[LDA] HfSnSi₂O₈ [I4̄m2]: hole mass (harmonic mean over directions) = 2.022 m_e
[PBE] TaCrCN [R3m]: volume = 10.0 Å³ per atom
[PBE] LaIn3 [Pm-3m], on the lattice of LuIn3 (remark: doubtful): density of states within about 0.2 eV of the Fermi level = 0.501 states/eV per atom, mean Fermi velocity = 5.784 10⁵ m/s
[PET-OMAD-S+D3(BJ) (machine-learned potential)] In₄GaAs₃Sb₂ [Cm]: energy of formation = -0.07 eV per atom
[PBE] RuFe₂BC [Pnnm]: energy of formation = 0.08 eV per atom
[HSE06] CdZn₂S₂Se [I4̄m2], +1% strain applied along the [100] axis: calculated smallest direct gap = 2.470 eV
[PBEsol] CuNiSeTe [R3m]: density of states within about 0.2 eV of the Fermi level = 0.611 states/eV per atom, mean Fermi velocity = 5.526 10⁵ m/s
[HSE06@PBE] Li2GeO3 [Cmc21]: calculated smallest direct gap = 5.417 eV [expt.: optical gap 6.0 eV]
[GFN1-xTB (tight binding)] ordered Ga₀.₅Al₀.₅P [P4̄m2]: volume = 21.9 Å³ per atom
[MACE-MPA-0 (machine-learned potential)] In₂GaAlS₆ [P6̄m2]: lowest optical phonon at the zone centre (negative if imaginary) = -83.56 cm⁻¹
[LDA] PdNiGeSi [P4mm]: density of states within about 0.2 eV of the Fermi level = 0.290 states/eV per atom, mean Fermi velocity = 6.566 10⁵ m/s
[optB86b-vdW+U] KNiP3O9 [R3]: largest spin moment on one atom = 1.819 μB
[LDA] Mo₃Ir₃Ge₂Si [P6̄], in the Mo₃Co₃Ge₂Si lattice: density of states within about 0.2 eV of the Fermi level = 0.765 states/eV per atom
[PBE] Co₂FeAl [P4/mmm]: mean Fermi velocity = 5.253 10⁵ m/s, largest spin moment on one atom = 2.818 μB [expt.: CoFe0.5Al0.5 (Pm-3m): ordered moment 2.68 μB (film, 10 nm, for Fe, 300 K, XMCD sum rules)]
[PBEsol] NiTe [R3m]: volume = 18.4 Å³ per atom [expt.: NiTe (P63/mmc): volume 18.45 Å³/atom (diffraction)]
[LDA] ordered Ge₀.₂₅Si₀.₇₅O₂ [C2]: calculated smallest direct gap = 4.593 eV
[PBE+D3(BJ)] W2MoReSe8 [Pm], -2.4% uniaxial strain along [100]: volume = 20.0 Å³ per atom
[PBE0@PBE] BaSrZr2O6 [P4/mmm]: calculated band gap = 5.84 eV
[TPSS] double perovskite LiLa₂RuO₆, under biaxial strain of -2.25% in the (010) plane: calculated band gap = 0.45 eV
[PBE+D3(BJ)] TaMo3Se8 [Imm2], +1% biaxial strain in the (010) plane, other dimensions held: mean distance to the nearest neighbour = 2.547 Å, shortest distance from Ta to its first shell of neighbours = 2.572 Å, longest distance from Ta to its first shell of neighbours = 2.575 Å
[PBEsol] Cd5HgSe6 [Cm], +2.4% uniaxial strain along [100]: volume = 28.6 Å³ per atom
[GFN1-xTB (tight binding)] WMoS3Se [P3m1], -2% biaxial strain in the (0001) plane: calculated smallest direct gap = 1.214 eV
[PBE] Na6Cl5Br [Cmmm], -1.5% biaxial strain in the (010) plane: mean electron mass = 0.38 electron masses
[LDA] PbSb4Te7 [P-3m1]: calculated band gap = 0.00 eV
[HSE06] Ge₂S₂TeSe [P3m1]: calculated band gap = 0.00 eV
[HSE06@PBE] O3-NaRhO₂, under biaxial strain of -3% in the (0001) plane: calculated band gap = 3.21 eV [expt.: unstrained NaRhO2 (R-3m): band gap 1.8 eV (298 K, UV-vis diffuse reflectance)]
[PBE] cubic SrTiO3 [Pm-3m]: energy of formation = -3.12 eV per atom [expt.: formation enthalpy -1670.7 kJ/mol (cubic, 298 K)]
[HSE06@PBE] Pb₂InTaO₆ [P4/mmm]: calculated smallest direct gap = 3.627 eV
[LDA] TaPtS₂Se₂ [P3̄m1], under biaxial strain of -1% in the (0001) plane: density of states within about 0.2 eV of the Fermi level = 0.346 states/eV per atom
[PBE] ordered Hf₀.₅Zr₀.₅S₂ [Pmmn]: calculated smallest direct gap = 0.798 eV
[optB88-vdW] ordered Ge₀.₅Si₀.₅O₂ [C222₁]: hole mass (harmonic mean over directions) = 2.323 m_e
[rev-vdW-DF2] MgSnZn₂O₄ [Cm], +1.5% strain applied along the [001] axis: calculated band gap = 0.92 eV